With GGA-PBE, we obtain for Pb2Ge2C in Cm (remark: doubtful: the result may have an error that comes from the set-up or the analysis) a mean distance from the Pb site to its first shell of neighbours of 2.933 Å.

Calculations on PbNb2O6 (lead niobium oxide) in R3, #146 (+1% equibiaxial strain in (0001)) with GGA-PBEsol yield a volume of 13.7 Å³ per atom. Experiment gives unstrained PbNb2O6 (R3m) a volume of 13.62 Å³/atom (diffraction).

With BLYP+D3(BJ)-ATM, we obtain for La3YO6 (lanthanum yttrium oxide) in Cm, #8 a volume of 15.8 Å³ per atom.

Calculations on ZrO2 in P42/nmc (+1% uniaxial strain along [110], other dimensions held) with GGA-PBEsol yield a calculated band gap of 3.87 eV. When unstrained ZrO2 (tetragonal, P42/nmc) is measured, the band gap is 5.8 eV.

With GGA-PBEsol, we obtain for Li2CoMn3O8 (lithium cobalt manganese oxide) in R3m, #160 (-1% equibiaxial strain in (0001)) a calculated band gap of 0.00 eV.

Calculations on Sr3HfMoO7 (strontium hafnium molybdenum oxide) in I4mm, #107 with r²SCAN yield a density of states within about 0.4 eV of the Fermi level of 0.149 states/eV per atom and a spin polarisation near the Fermi level of 76.41 %.

Calculations on YF3 (yttrium fluoride) in Pnma, #62 with GGA-PBE yield a volume of 12.9 Å³ per atom. Measurements on YF3 (Pnma) find a volume of 11.95 Å³/atom (diffraction).

Calculations on ordered ZnSe0.25Te0.75 in P-4m2, #115 with r²SCAN yield a volume of 27.0 Å³ per atom.

With GGA-PBEsol, we obtain for C11b Cr2Al a volume of 12.2 Å³ per atom.

With PET-MAD-S 1.6 (machine-learned potential), we obtain for InGaAlSb3 in P3m1 a formation energy of -0.22 eV per atom.

Calculations on SnCuO2 in P4mm with PBE+D3(BJ) yield a mean distance to the nearest neighbour of 2.028 Å, a lattice constant a of 3.836 Å and a mean distance from the Cu site to its 4 nearest neighbours of 1.950 Å.

Calculations on Ga2AlN3 in Cm with PBE0@PBE yield a calculated band gap of 4.54 eV. Experiment gives Ga2AlN3 (alloy, P63mc) a band gap of 4.09 eV (film, photoluminescence peak).

With DFT-LDA, we obtain for Sn2HfTiO6 in Fm-3m an electron effective mass of 0.24 electron masses.

Calculations on Li2Ca4ZnCd in R-3m with PET-MAD-S 1.6 (machine-learned potential) yield an elastic constant C44 of 14.12 GPa.

Calculations on Zn3SSe2 in P3m1 with Stillinger-Weber (force field) yield a volume of 21.9 Å³ per atom.

With GGA-PBE, we obtain for tetragonal perovskite NaTaO3 (remark: doubtful) a hole mass (harmonic mean over directions) of 1.690 m_e.

With GGA-PBEsol, we obtain for CsRbGe2Cl6 in P4/mmm, #123 a hole mass (harmonic mean over directions) of 0.058 m_e.

Calculations on Ti3Mo3Co7 in R3m (-1.5% biaxial strain in the (11-20) plane) with EAM (force field) yield an energy relative to the unstrained cell of 5.333 meV/atom and a mean in-plane stress, positive in tension of -4.213 GPa.

With TPSS, we obtain for a sheet of Sb4S3Se3 (remark: doubtful) an electron affinity of 4.50 eV.

With PBE+D3(BJ), we obtain for 1T-HfSe2 in P-3m1, #164 an elastic constant C33 of 46.55 GPa and an elastic constant C44 of 14.47 GPa.

With DFT-LDA, we obtain for HfNbO4 (hafnium niobium oxide) in I4_1/amd, #141 (remark: doubtful) a density of states within about 0.4 eV of the Fermi level of 0.619 states/eV per atom.

Calculations on InAgF2Cl2 in P4mm, #99 (2 GPa) with LDA (VWN) yield a density of states within about 0.2 eV of the Fermi level of 0.198 states/eV per atom.

With PBE+D3(BJ), we obtain for 1T-VTe2 in P-3m1 a density of states within about 0.2 eV of the Fermi level of 0.672 states/eV per atom, a mean Fermi velocity of 3.205 10⁵ m/s, a spin polarisation near the Fermi level of 3.34 % and a largest spin moment on one atom of 0.759 μB.

Calculations on Ta2MoCN2 in Amm2, #38 with GGA-PBE yield a volume of 11.5 Å³ per atom.